{"formula": "rhombohedral NaAgYInI₆", "sg": "R3, rhombohedral", "case": "+2% biaxial strain in the (0001) plane, other dimensions held", "xc": "PET-MAD-S 1.6 (machine-learned potential)", "lowest ω_opt(Γ) (< 0 if imaginary) [1/cm]": 28.16}
{"formula": "sinoite (Si₂N₂O)", "case": "-1% uniaxial strain along [001]", "xc": "r²SCAN", "volume [Å³/atom]": 11.8, "experiment": "unstrained Si2N2O (Cmc21): volume 11.70 Å³/atom (diffraction)"}
{"formula": "BaAlBSnO6", "sg": "R3", "xc": "PBEsol", "remark": "doubtful: the cell and its end members may not have kept one structure", "ΔH_mix relative to BaB₂SnO₆ (R-3) and BaAl₂SnO₆ (R-3) [meV per atom]": 148.6}
{"formula": "rhombohedral thallium zirconium bromide Tl₂ZrBr₆", "sg": "R-3, rhombohedral", "xc": "r2SCAN+rVV10", "hole effective mass m_h* harmonically averaged over directions [m0]": 1.422}
{"formula": "NaLa2RuO6", "sg": "C2/m", "xc": "r²SCAN", "remark": "not the ground state", "ΔH_f [eV atom⁻¹]": -2.62}
{"formula": "hexagonal intermetallic Ag₃In", "sg": "P-6m2, hexagonal", "xc": "LDA", "volume [Å³/atom]": 17.4, "experiment": "Ag3In (Pm-3m): volume 17.79 Å³/atom (diffraction)"}
{"formula": "monoclinic titanium niobium tantalum nitride TiNbTaN₃", "sg": "Cm, monoclinic", "xc": "MS-PBEl", "computed band gap [eV]": 0.00}
{"formula": "monoclinic hafnium titanium selenide HfTiSe₄", "sg": "P2/m, monoclinic", "case": "at 1 GPa", "xc": "r2SCAN+D3(BJ)", "maximum distance from Hf to its first-shell neighbors [angstrom]": 2.640, "(V − V_0)/V_0 [%]": -2.883}
{"formula": "cubic intermetallic CrIr₃", "sg": "Pm-3m, cubic", "xc": "LAK", "N(E) within ~0.2 eV of E_F [states/eV per atom]": 0.633, "avg. Fermi velocity v_F [10⁵ m/s]": 6.068, "DOS spin polarization near E_F [%]": 43.32, "max. atomic spin moment m_s [Bohr magnetons]": 2.636}
{"formula": "ZrTa2Rh9", "sg": "P-3m1", "xc": "mBEEF", "volume [Å³/atom]": 14.4}
{"formula": "orthorhombic calcium silver phosphide CaAg₄P₂", "sg": "Cmmm, orthorhombic", "case": "+1.6% biaxial strain in the (001) plane, other dimensions held", "xc": "LDA", "N(E) within ~0.2 eV of E_F [states/eV per atom]": 0.276}
{"formula": "tetragonal PbMg₄SeTe₄", "sg": "I4/mmm, tetragonal", "xc": "HISS", "volume [Å³/atom]": 26.7}